formula	space group	expt.	method	remark	result
WFeBa2O6 double perovskite	Fm-3m, #225	WFeBa2O6 (I4/m): ordered moment = 3.49 μB (for Fe, 10 K, neutron powder diffraction)	r2SCAN	-	max. atomic moment 3.63 μ_B; net magnetization 0.35 T; absolute value of the spin polarization at EF 100 %; energetic preference for ferromagnetism over the lowest-lying alternative ordering 30 meV per magnetic atom
rhombohedral Cr2MnNiO6	R3, #146	-	r2SCAN	-	max. atomic moment 2.67 μ_B; net magnetization 0.86 T; energetic preference for ferromagnetism over the lowest-lying alternative ordering -62 meV per magnetic atom
CeCo11Os	Imm2	-	PBE	-	max. atomic moment 1.75 μ_B; net magnetization 1.20 T; absolute value of the spin polarization at EF 66 %
MnV(PO4)2F2	P-1	-	r²SCAN+U	-	max. atomic moment 3.34 μ_B; net magnetization 0.00 T; energetic preference for ferromagnetism over the lowest-lying alternative ordering -2 meV per magnetic atom
rhombohedral FeTlO2	R-3c, #167	-	r²SCAN+rVV10	-	max. atomic moment 3.48 μ_B; net magnetization 0.00 T; energetic preference for ferromagnetism over the lowest-lying alternative ordering -451.3 meV per magnetic atom
tetragonal CrO2	I4/m, #87	CrO2 (rutile, P42/mnm): saturation magnetisation = 0.647 T (293 K)	r²SCAN+U	-	max. atomic moment 1.88 μ_B; net magnetization 0.67 T; absolute value of the spin polarization at EF 100 %; energetic preference for ferromagnetism over the lowest-lying alternative ordering 62.4 meV per magnetic atom
hexagonal Al3NiTi2	P63/mmc, #194	-	PBE	-	max. atomic moment 0.56 μ_B; net magnetization 0.20 T; absolute value of the spin polarization at EF 33 %; energetic preference for ferromagnetism over the lowest-lying alternative ordering 5 meV per magnetic atom
CoCrO4	Cmcm	-	r²SCAN+U	-	max. atomic moment 2.58 μ_B; net magnetization 0.00 T; energetic preference for ferromagnetism over the lowest-lying alternative ordering -6 meV per magnetic atom
hexagonal Bi6Mn6Li	P-62m, #189	-	PBE	-	max. atomic moment 3.63 μ_B; net magnetization 0.87 T; absolute value of the spin polarization at EF 2 %; energetic preference for ferromagnetism over the lowest-lying alternative ordering 76 meV per magnetic atom
cubic Rh2NiS4	Fd-3m, #227	-	r2SCAN	-	max. atomic moment 0.54 μ_B; net magnetization 0.00 T; absolute value of the spin polarization at EF 0.0 %; energetic preference for ferromagnetism over the lowest-lying alternative ordering -5 meV per magnetic atom
tetragonal GaMn2CuTe4	I-42m, #121	-	r²SCAN+rVV10	-	max. atomic moment 4.28 μ_B; net magnetization 0.00 T; energetic preference for ferromagnetism over the lowest-lying alternative ordering -85 meV per magnetic atom
GdWB3	P21/m	-	r2SCAN	-	max. atomic moment 7.03 μ_B; net magnetization 0.00 T; absolute value of the spin polarization at EF 0.0 %; energetic preference for ferromagnetism over the lowest-lying alternative ordering -10 meV per magnetic atom
cubic Mn3BeO4	P-43m, #215	-	r2SCAN	-	max. atomic moment 3.86 μ_B; net magnetization 0.00 T; energetic preference for ferromagnetism over the lowest-lying alternative ordering -305 meV per magnetic atom
LiNbO3-type FeInO3	R3c	-	HSE06	-	max. atomic moment 3.97 μ_B; net magnetization 0.00 T; energetic preference for ferromagnetism over the lowest-lying alternative ordering -147 meV per magnetic atom
monoclinic Cr3Cs2S4	Cm, #8	-	r²SCAN+rVV10	the magnetic order is undecided	max. atomic moment 3.16 μ_B; net magnetization 0.00 T; energetic preference for ferromagnetism over the lowest-lying alternative ordering -191.4 meV per magnetic atom
tetragonal NiF4	I4/mmm, #139	-	r²SCAN+U	-	max. atomic moment 0.90 μ_B; net magnetization 0.26 T; absolute value of the spin polarization at EF 80 %; energetic preference for ferromagnetism over the lowest-lying alternative ordering 74 meV per magnetic atom
LiEuSb	P-6m2	-	r2SCAN	-	max. atomic moment 6.90 μ_B; net magnetization 1.00 T; absolute value of the spin polarization at EF 100 %; energetic preference for ferromagnetism over the lowest-lying alternative ordering 5 meV per magnetic atom
tetragonal CrLiK2F6	P4/mmm, #123	-	r²SCAN+U	-	max. atomic moment 2.37 μ_B; net magnetization 0.00 T; energetic preference for ferromagnetism over the lowest-lying alternative ordering -12 meV per magnetic atom
orthorhombic TcZnCu2O6	Fmmm, #69	-	r2SCAN	-	max. atomic moment 0.54 μ_B; net magnetization 0.00 T; absolute value of the spin polarization at EF 0.0 %
cubic Co20Mn3B6	Fm-3m, #225	Co20Mn3B6 (alloy, Fm-3m): saturation moment per atom = 0.6931 μB (6 K, SQUID magnetometry)	r2SCAN	-	max. atomic moment 3.47 μ_B; net magnetization 1.54 T; absolute value of the spin polarization at EF 36 %; energetic preference for ferromagnetism over the lowest-lying alternative ordering 26 meV per magnetic atom
monoclinic FeMnB2	P21/m, #11	FeMnB2 (alloy, Pnma): saturation moment per atom = 0.6816 μB (magnetometry)	PBE	-	max. atomic moment 1.63 μ_B; net magnetization 1.14 T; absolute value of the spin polarization at EF 63 %; energetic preference for ferromagnetism over the lowest-lying alternative ordering 54 meV per magnetic atom
YCo2Ga	Pmma	-	r2SCAN	-	max. atomic moment 1.89 μ_B; net magnetization 0.00 T; absolute value of the spin polarization at EF 0.0 %; energetic preference for ferromagnetism over the lowest-lying alternative ordering -1 meV per magnetic atom
monoclinic Fe2Th2Si2C	C2/m, #12	-	r2SCAN	-	max. atomic moment 1.53 μ_B; net magnetization 0.00 T; absolute value of the spin polarization at EF 0.0 %; energetic preference for ferromagnetism over the lowest-lying alternative ordering -68 meV per magnetic atom
U5Si2P2	Cmce	-	r2SCAN	-	max. atomic moment 2.46 μ_B; net magnetization 0.88 T; absolute value of the spin polarization at EF 36 %; energetic preference for ferromagnetism over the lowest-lying alternative ordering 28 meV per magnetic atom